When Ni1 V4 (C2/m) is calculated with r2SCAN meta-GGA, the density of states within about 0.2 eV of the Fermi energy is 1.040 states/eV per atom.

When Mo1 N1 Si1 W1 (Pmm2) is calculated with HSE06 hybrid DFT, the density of states within about 0.2 eV of the Fermi energy is 0.319 states/eV per atom and the Fermi velocity averaged over the Fermi surface is 4.677 10⁵ m/s.

When Ta4GeSi (I422) (on the lattice of Hf4GeSi) is calculated with HSE06 hybrid DFT, the density of states within about 0.2 eV of the Fermi energy is 0.442 states/eV per atom.

We ran r2SCAN meta-GGA on Hf1 Ni2 Si2 (I4/mmm) (with the lattice vectors of TiNi₂Si₂) and found that its density of states within about 0.2 eV of the Fermi energy is 0.591 states/eV per atom.

When CrB-type NbB (Cmcm) (+3% shear strain between [001] and [010]) is calculated with HSE06 hybrid DFT, the density of states within about 0.2 eV of the Fermi energy is 0.206 states/eV per atom, the Fermi velocity averaged over the Fermi surface is 6.524 10⁵ m/s, the strain energy per atom is 6.643 meV atom⁻¹ and the τ is 6.314 GPa.

When Ag1 Nb1 Ti1 W1 (Pmmm) is calculated with HSE06 hybrid DFT, the density of states within about 0.2 eV of the Fermi energy is 0.740 states/eV per atom and the Fermi velocity averaged over the Fermi surface is 3.980 10⁵ m/s.

When LaAuGa6 (P4/mmm) (+2% biaxial strain in the (100) plane) is calculated with r2SCAN-L, the density of states within about 0.2 eV of the Fermi energy is 0.271 states/eV per atom, the strain energy per atom is 3.524 meV atom⁻¹ and the average in-plane normal stress (+ tensile, − compressive) is 1.776 GPa.

We ran r2SCAN meta-GGA on BaZnIn2Ge (Imm2) and found that its density of states within about 0.2 eV of the Fermi energy is 0.263 states/eV per atom, its orientationally averaged unscreened plasma frequency is 3.461 eV and its orientation-averaged ρλ product is 29.74 10⁻¹⁶ Ω m².

We ran r2SCAN meta-GGA on Mo1 Nb2 Ti1 (F-43m) (with the lattice vectors of Nb₂WMo) and found that its density of states within about 0.2 eV of the Fermi energy is 1.438 states/eV per atom and its Fermi velocity averaged over the Fermi surface is 4.605 10⁵ m/s.

We ran DFT-LDA on Mo1 Nb3 W2 (Amm2) and found that its density of states within about 0.2 eV of the Fermi energy is 0.591 states/eV per atom.

Experiment gives AuSn (P63/mmc) a Young's modulus of 87 GPa (nanoindentation). We ran DFT (PBEsol) on AuSn (P-6m2) and found that its density of states within about 0.2 eV of the Fermi energy is 0.444 states/eV per atom, its Fermi velocity averaged over the Fermi surface is 10.28 10⁵ m/s, its polycrystalline shear modulus in the Voigt-Reuss-Hill approximation is 2.57 GPa, its modulus of elasticity (Hill average) is 7.63 GPa, its elastic stiffness constant C11 is 76.24 GPa and its elastic stiffness constant C12 is 67.75 GPa.

When C1 Cu1 S2 W2 (P3m1) is calculated with HSE06 hybrid DFT, the density of states within about 0.2 eV of the Fermi energy is 0.398 states/eV per atom.